Computed values

AlGa5Sb6 (space group R3, No. 146) | HSE06@PBE | theoretical band gap: 0.69 eV
PtRu (space group P-6m2, No. 187) | r2SCAN | density of states within about 0.2 eV of the Fermi level: 1.340 states/eV per atom | mean Fermi velocity: 3.650 10⁵ m/s
CoIrSc2O6 (space group P4mm, No. 99) | rev-vdW-DF2 | volume: 11.6 Å³/atom
ordered Ge0.25Si0.75 (space group P-6m2, No. 187) | Tersoff (force field) (remark: without LO-TO splitting) | top optical phonon: 521 cm-1; vs lab value: Ge0.25Si0.75 (diamond-type random alloy, Fd-3m): highest zone-centre phonon = 502 cm⁻¹ (film, 300 K, Raman scattering)
ordered SrGa1.5Al2.5 (space group P2, No. 3) | PBEsol | volume: 21.4 Å³/atom
CoTa (space group P-6m2, No. 187) | PBEsol | density of states within about 0.2 eV of the Fermi level: 1.409 states/eV per atom | mean Fermi velocity: 2.784 10⁵ m/s | spin polarisation near the Fermi level: -16.61 % | largest spin moment on one atom: 0.703 μB
CdI2-type SnSe2, +2% (0001) biaxial strain, out-of-plane dimension fixed | PBEsol+D3(BJ) (remark: without LO-TO splitting) | top optical phonon: 235 cm-1
Al2LuScS6 (space group P21/c, No. 14) | r2SCAN | density: 3.858 g/cm³ | mean distance to the nearest neighbour: 2.358 Å | lattice constant a: 9.511 Å | lattice constant b: 6.480 Å | lattice constant c: 6.627 Å | β of the conventional cell: 100.7 °
BaSrCu2O4 (space group Amm2), -0.8% uniaxial strain along [100] | PBE | lattice constant a: 4.027 Å | lattice constant b: 3.844 Å | lattice constant c: 16.52 Å | density: 5.405 g/cm³ | mean distance to the nearest neighbour: 2.083 Å | shortest distance from Cu to its first shell of neighbours: 1.887 Å
Sn2CGe (space group Pm, No. 6) | PBEsol | volume: 19.2 Å³/atom
Na3SbO4 (space group P-43n, No. 218), +2% biaxial strain parallel to (111) | PET-OMat-S (machine-learned potential) | volume: 15.9 Å³/atom; vs lab value: unstrained Na3SbO4 (P2/c): volume = 12.21 Å³/atom (diffraction)
Nb (space group Im-3m) | WC | density of states within about 0.2 eV of the Fermi level: 1.480 states/eV per atom | mean Fermi velocity: 5.764 10⁵ m/s
fluorite-type NiSi2, +1% biaxial strain parallel to (111) | GFN1-xTB (tight binding) (remark: without LO-TO splitting) | top optical phonon: 195 cm-1
TaTi2VO8 (space group Pmmm), on the lattice of TaTi2NbO8 | SCAN | density of states within about 0.4 eV of the Fermi level: 0.281 states/eV per atom | spin polarisation near the Fermi level: 67.91 % | largest spin moment on one atom: 1.636 μB
AlCuMo3Nb3 (space group R3, No. 146), +3.6% [11-20]/[0001] shear strain | PBEsol | density of states within about 0.2 eV of the Fermi level: 1.022 states/eV per atom | energy relative to the unstrained cell: 6.467 meV/atom | shear stress: 3.719 GPa
Zn2AuPd4Hf (space group R-3m, No. 166) | LDA (remark: doubtful: it includes the strain energy of another functional's geometry) | energy of formation: -0.54 eV/atom
GeBiSbSe4 (space group I-4m2, No. 119) | PET-OMAD-S (machine-learned potential) | volume: 25.9 Å³/atom
hcp Cd (space group P63/mmc), +2.25% uniaxial strain along [11-20], other dimensions held | PET-MAD-S 1.6 (machine-learned potential) (remark: without LO-TO splitting) | top optical phonon: 86 cm-1
GaAlNP (space group Pm), +6.75% shear strain between [010] and [100] | PET-OMat-S (machine-learned potential) | energy relative to the unstrained cell: 11.57 meV/atom | shear stress: 3.485 GPa
InSe (space group Pnnm, No. 58) | WC | volume: 25.8 Å³/atom
AgAuF4 (space group I4/mcm), +2% biaxial strain in the (001) plane | r2SCAN | volume: 14.8 Å³/atom; vs lab value: unstrained AgAuF4 (I4/mcm): volume = 15.12 Å³/atom (diffraction)
NbLiO3 (space group Pna21, No. 33), +2.4% (001) biaxial strain, out-of-plane dimension fixed | RPBE | theoretical smallest direct gap: 3.050 eV; vs lab value: unstrained NbLiO3 (R3c): smallest direct gap = 4.12 eV (optical absorption)
HfSnO4 (space group Cmmm) | HSE06 | theoretical band gap: 4.04 eV
Sr3Fe2O5Br2 (space group I4/mmm), +1.5% biaxial strain in the (001) plane | LDA (remark: not the ground state) | density of states within about 0.4 eV of the Fermi level: 0.349 states/eV per atom | spin polarisation near the Fermi level: -23.00 % | largest spin moment on one atom: 2.956 μB; vs lab value: unstrained Sr3Fe2O5Br2 (I4/mmm): ordered moment = 4.08 μB (for Fe, 4 K, neutron powder diffraction)